Within r2SCAN, monoclinic Te2O5 (tellurium pentoxide) (#4) is found to have a pressure dependence ∂νi/∂P of the highest-frequency vibration of 5.5 cm-1/GPa, a mode gamma of the highest-energy phonon of 0.28, a lowest mode gamma of vibrations at 50 cm-1 or higher of 0.0 and a bulk modulus of 42 GPa.

monoclinic Mn5O8 (manganese oxide) (#12) was studied in r2SCAN+U, where its pressure dependence ∂νi/∂P of the highest-frequency vibration equals 3.9 cm-1/GPa, its mode gamma of the highest-energy phonon equals 0.86, its lowest mode gamma of vibrations at 50 cm-1 or higher equals 0.58 and its bulk modulus equals 155 GPa.

tetragonal ordered MgTe0.5S0.5 (#122) was studied in r2SCAN+rVV10, where its pressure dependence ∂νi/∂P of the highest-frequency vibration equals 13.7 cm-1/GPa, its mode gamma of the highest-energy phonon equals 1.99, its lowest mode gamma of vibrations at 50 cm-1 or higher equals -1.5 and its bulk modulus equals 49 GPa.

Within r2SCAN, cubic Sc2InS4 (scandium indium sulfide) (#227) (remark: In frozen waves, with the same functional and other k-points, the mode nearest to the one at 144 cm⁻¹ lies at 156, so that frequency is doubtful) is found to have a pressure dependence ∂νi/∂P of the highest-frequency vibration of 11.2 cm-1/GPa, a mode gamma of the highest-energy phonon of 1.97, a lowest mode gamma of vibrations at 50 cm-1 or higher of 0.2 and a bulk modulus of 58 GPa.

Nb6Co7 μ phase was studied in r2SCAN, where its pressure dependence ∂νi/∂P of the highest-frequency vibration equals 3.2 cm-1/GPa, its mode gamma of the highest-energy phonon equals 1.96, its lowest mode gamma of vibrations at 50 cm-1 or higher equals 1.1 and its bulk modulus equals 199 GPa.

Dy2Ti2O7 (Fd-3m) was studied in r2SCAN, where its pressure dependence ∂νi/∂P of the highest-frequency vibration equals 4.7 cm-1/GPa, its mode gamma of the highest-energy phonon equals 1.26, its lowest mode gamma of vibrations at 50 cm-1 or higher equals -0.03 and its bulk modulus equals 209 GPa. Experiment gives it a bulk modulus of 197 GPa (single crystal, resonant ultrasound spectroscopy).

tetragonal ordered Ga0.75Al0.25P (#121) was studied in r2SCAN, where its pressure dependence ∂νi/∂P of the highest-frequency vibration equals 6.8 cm-1/GPa, its mode gamma of the highest-energy phonon equals 1.35, its lowest mode gamma of vibrations at 50 cm-1 or higher equals -0.8 and its bulk modulus equals 89 GPa.

Within r2SCAN, orthorhombic Mn-Pt compound MnPt5 (#65) is found to have a pressure dependence ∂νi/∂P of the highest-frequency vibration of 2.1 cm-1/GPa, a mode gamma of the highest-energy phonon of 2.36, a lowest mode gamma of vibrations at 50 cm-1 or higher of 2.36 and a bulk modulus of 239 GPa.

Cd2Sn2AsP3 (C2) was studied in r2SCAN+rVV10, where its pressure dependence ∂νi/∂P of the highest-frequency vibration equals 7.0 cm-1/GPa, its mode gamma of the highest-energy phonon equals 1.34, its lowest mode gamma of vibrations at 50 cm-1 or higher equals -2.2 and its bulk modulus equals 65 GPa.

monoclinic NaAlMo2O8 (sodium aluminum molybdate) (#15) was studied in r2SCAN, where its pressure dependence ∂νi/∂P of the highest-frequency vibration equals 5.1 cm-1/GPa, its mode gamma of the highest-energy phonon equals 0.20, its lowest mode gamma of vibrations at 50 cm-1 or higher equals -0.5 and its bulk modulus equals 38 GPa.

tetragonal ordered Ga0.5Al0.5P (#115) was studied in r2SCAN, where its pressure dependence ∂νi/∂P of the highest-frequency vibration equals 6.6 cm-1/GPa, its mode gamma of the highest-energy phonon equals 1.34, its lowest mode gamma of vibrations at 50 cm-1 or higher equals -1.0 and its bulk modulus equals 89 GPa.

hexagonal CoNb4S8 (cobalt niobium sulfide) (#194) was studied in r2SCAN, where its pressure dependence ∂νi/∂P of the highest-frequency vibration equals 4.0 cm-1/GPa, its mode gamma of the highest-energy phonon equals 0.68, its lowest mode gamma of vibrations at 50 cm-1 or higher equals 0.33 and its bulk modulus equals 72 GPa.